Calculated properties

Task: estimate the DFT (r2SCAN) result for Sc2LaGe3 in P63/mmc, #194.
Answer: volume 23.5 Å^3/atom

Q: What does r2SCAN+rVV10 give for Zn2CuCoMgAs3 in P1, #1?
A: The volume is 16.6 Å^3/atom.

Q: What does DFT (r2SCAN) give for Sc2WN4 in Fmm2?
A: The volume is 12.3 Å^3/atom.

Q: What does r2SCAN+U give for Ca2CrTiO6 in P21/c?
A: The volume is 10.8 Å^3/atom.

Q: What does r2SCAN+rVV10 give for YMnTe3 in P-1?
A: The volume is 34.7 Å^3/atom.

Q: What does DFT (r2SCAN) give for Sc3Li2AsS4 in R-3m, #166?
A: The volume is 18.5 Å^3/atom.

Task: estimate the r2SCAN+D4 result for Bi6Po2Te4Se3 in C2/m, #12.
Answer: volume 33.7 Å^3/atom

Task: estimate the DFT (r2SCAN) result for Fe6GaAl5 in Cmmm.
Answer: volume 12.8 Å^3/atom

Q: What does r2SCAN+rVV10 give for Zn3CrP4 in C2/m, #12?
A: The volume is 15.5 Å^3/atom.

Q: What does DFT (r2SCAN) give for CrZrMg2 in P4/nmm, #129?
A: The volume is 20.4 Å^3/atom.

Task: estimate the r2SCAN+rVV10 result for Mn2PdBi2 in Cm.
Answer: volume 22.6 Å^3/atom

Q: What does r2SCANh give for Li2PoS3 in C2/c?
A: The volume is 19.9 Å^3/atom.

Task: estimate the DFT (r2SCAN) result for MnY4N5 in Immm, #71.
Answer: volume 13.7 Å^3/atom

Q: What does hybrid DFT (HSE06) give for ordered ZnSe0.5S0.5 in Pna21, #33?
A: The volume is 21.5 Å^3/atom.

Q: What does r2SCAN+U give for V3AuO6 in C2/m, #12?
A: The volume is 10.8 Å^3/atom.

Q: What does DFT (r2SCAN) give for CaB2O4 in P21/c, #14?
A: The volume is 9.0 Å^3/atom.
When CaB2O4 (Pccn) is measured, the volume is 10.35 Å³/atom (diffraction).

Task: estimate the r2SCAN+U result for V3Mg5O8 in R-3m, #166.
Answer: volume 9.6 Å^3/atom

Task: estimate the r2SCAN+rVV10 result for CrN4H12ICl2 in C2/m, #12.
Answer: volume 11.5 Å^3/atom

Task: estimate the DFT (r2SCAN) result for MoCu4O5 in P4mm, #99 (treated as non-magnetic).
Answer: volume 15.6 Å^3/atom

Q: What does DFT (r2SCAN) give for InCsO2 in I-42d, #122?
A: The volume is 21.0 Å^3/atom.

Q: What does DFT (r2SCAN) give for PtGaSi2 in P-1?
A: The volume is 17.3 Å^3/atom.

Q: What does DFT (r2SCAN) give for HgAg5Ti in P2/m, #10?
A: The volume is 17.7 Å^3/atom.

Task: estimate the r2SCAN+rVV10 result for NbBi3O3 in P21, #4 (treated as non-magnetic).
Answer: volume 21.8 Å^3/atom

Task: estimate the r2SCAN+U result for CrFe2LuO6 in R3, #146.
Answer: volume 10.8 Å^3/atom

Task: estimate the DFT (r2SCAN) result for ScYSr3As4 in Pnma, #62.
Answer: volume 29.6 Å^3/atom

Task: estimate the r2SCAN+rVV10 result for Bi2SnTe5 in C2.
Answer: volume 34.0 Å^3/atom

Q: What does DFT (r2SCAN) give for VHf2N4 in P-1, #2 (treated as non-magnetic)?
A: The volume is 12.5 Å^3/atom.

Task: estimate the DFT (r2SCAN) result for Zn3O in C2, #5.
Answer: volume 13.3 Å^3/atom

Task: estimate the r2SCAN+U result for brannerite-type V2ZnO6 in C2/m, #12.
Answer: volume 11.1 Å^3/atom
In experiments on V2ZnO6 (C2), the volume is 11.07 Å³/atom (diffraction).

Task: estimate the DFT (r2SCAN) result for MoY3N5 in P4/nmm, #129.
Answer: volume 15.3 Å^3/atom

Q: What does DFT (r2SCAN) give for V4BS8 in F-43m, #216?
A: The volume is 16.0 Å^3/atom.

Q: What does r2SCAN+U give for Ir2CoNiO6 in P2/m, #10?
A: The volume is 10.3 Å^3/atom.